{"formula": "ScTiN2", "sg": "P4/mmm, tetragonal", "xc": "PBEsol", "volume per atom [Å³/atom]": 10.2}
{"formula": "zinc-blende GaSb", "sg": "F-43m, cubic", "case": "-3% strain applied along the [001] axis", "xc": "LAK", "volume per atom [Å³/atom]": 30.3}
{"formula": "wurtzite InN", "sg": "P6_3mc, hexagonal", "case": "(0001) plane strained biaxially by +3.6%", "measured": "unstrained InN (P63mc): volume 15.39 Å³/atom (diffraction)", "xc": "GFN1-xTB (tight binding)", "volume per atom [Å³/atom]": 18.2}
{"formula": "ZnAgSb", "sg": "F-43m, cubic", "xc": "PET-OMAD-S (machine-learned potential)", "volume per atom [Å³/atom]": 21.3}
{"formula": "NiCuAl3", "sg": "P3m1, trigonal", "xc": "EAM (force field)", "volume per atom [Å³/atom]": 15.9}
{"formula": "LaOCl", "sg": "P4/nmm, tetragonal", "case": "pressure: 3 GPa", "measured": "LaOCl (P4/nmm) at ambient pressure: volume 19.46 Å³/atom (diffraction)", "xc": "PBEsol+D3", "volume per atom [Å³/atom]": 18.1}
{"formula": "zinc-blende ZnS", "sg": "F-43m, cubic", "case": "(001) plane strained biaxially by +3%", "measured": "unstrained ZnS (F-43m): volume 19.84 Å³/atom (diffraction)", "xc": "Stillinger-Weber (force field)", "volume per atom [Å³/atom]": 20.2}
{"formula": "fcc Ba", "measured": "Ba (Im-3m): volume 63.44 Å³/atom (300 K, diffraction)", "xc": "PBEsol", "volume per atom [Å³/atom]": 58.2}
{"formula": "AlScIn2N4", "sg": "I-4m2, tetragonal", "xc": "r²SCAN", "volume per atom [Å³/atom]": 11.4}
{"formula": "sudburyite (PdSb)", "sg": "P63/mmc", "case": "+2% biaxial strain in the (0001) plane", "measured": "unstrained PdSb (P63/mmc): volume 20.10 Å³/atom (diffraction)", "xc": "LDA", "volume per atom [Å³/atom]": 20.4}
{"formula": "Hf2NbCN2", "sg": "P-3m1", "xc": "r²SCAN", "volume per atom [Å³/atom]": 11.6}
{"formula": "AgSb", "sg": "P-6m2, hexagonal", "xc": "PBE+D3", "volume per atom [Å³/atom]": 23.1}
{"formula": "half-Heusler TiNiGe", "sg": "F-43m, cubic", "case": "pressure: 6 GPa", "xc": "AM05", "volume per atom [Å³/atom]": 14.0}
{"formula": "Mg2Si", "sg": "Fm-3m", "case": "-1.5% uniaxial strain along [001]", "measured": "unstrained Mg2Si (Fm-3m): volume 21.34 Å³/atom (diffraction)", "xc": "PBEsol", "volume per atom [Å³/atom]": 20.9}
{"formula": "alpha-Ti", "case": "pressure: 9 GPa", "measured": "Ti (P63/mmc) at ambient pressure: volume 17.66 Å³/atom (diffraction)", "xc": "PBEsol", "volume per atom [Å³/atom]": 15.6}
{"formula": "TaVC2", "sg": "P-6m2, hexagonal", "xc": "LDA", "volume per atom [Å³/atom]": 11.6}
{"formula": "AgAl", "sg": "P63/mmc", "measured": "AgAl (R-3m): volume 17.18 Å³/atom (diffraction)", "xc": "r²SCAN", "volume per atom [Å³/atom]": 16.5}
{"formula": "diamond cubic Sn", "case": "(001) plane strained biaxially by -0.5%", "measured": "unstrained Sn (Fd-3m): volume 34.19 Å³/atom (diffraction)", "xc": "r²SCAN", "volume per atom [Å³/atom]": 35.2}
{"formula": "NbRuNiAl", "sg": "P4mm, tetragonal", "xc": "MACE-MPA-0 (machine-learned potential)", "volume per atom [Å³/atom]": 14.3}
{"formula": "YPd2Si2", "sg": "I4/mmm, tetragonal", "xc": "vdW-DF-cx", "volume per atom [Å³/atom]": 16.9}
{"formula": "rock-salt TiN", "sg": "Fm-3m", "case": "-1.2% uniaxial strain along [110]", "measured": "unstrained TiN (Fm-3m): volume 9.49 Å³/atom (diffraction)", "xc": "SevenNet-0 (machine-learned potential)", "volume per atom [Å³/atom]": 9.6}
{"formula": "rock-salt NaBr", "measured": "volume 26.64 Å³/atom (diffraction)", "xc": "LDA", "volume per atom [Å³/atom]": 24.3}
{"formula": "AlB2-type MgB2", "measured": "volume 9.68 Å³/atom (diffraction)", "xc": "revPBE+D3(BJ)", "volume per atom [Å³/atom]": 9.2}
{"formula": "InMgBi", "sg": "P4/nmm, tetragonal", "xc": "SevenNet-0 (machine-learned potential)", "volume per atom [Å³/atom]": 29.7}
{"formula": "TiAl3-type TaGa3", "measured": "volume 16.05 Å³/atom (diffraction)", "xc": "PBEsol", "volume per atom [Å³/atom]": 15.4}
{"formula": "Ba3Sr5", "sg": "I4/mmm, tetragonal", "xc": "r²SCAN", "volume per atom [Å³/atom]": 60.5}
{"formula": "BAl2As3", "sg": "I-4m2, tetragonal", "xc": "PBEsol", "volume per atom [Å³/atom]": 19.7}
{"formula": "CaCd2P2", "sg": "P-3m1, trigonal", "measured": "volume 22.28 Å³/atom (diffraction)", "xc": "PBE+D3(BJ)", "volume per atom [Å³/atom]": 21.8}
{"formula": "L1₁-ordered PtCu", "case": "pressure: 5 GPa", "xc": "PBEsol", "volume per atom [Å³/atom]": 13.1}
{"formula": "CsCl-type RuSi", "xc": "PBEsol", "volume per atom [Å³/atom]": 12.3}
{"formula": "bcc Mo", "case": "pressure: 5 GPa", "measured": "Mo (Im-3m) at ambient pressure: volume 15.57 Å³/atom (diffraction)", "xc": "MEAM (force field)", "volume per atom [Å³/atom]": 15.3}
{"formula": "β-PbF2", "case": "pressure: 5 GPa", "measured": "PbF2 (Fm-3m) at ambient pressure: volume 17.46 Å³/atom (diffraction)", "xc": "PBEsol", "volume per atom [Å³/atom]": 16.1}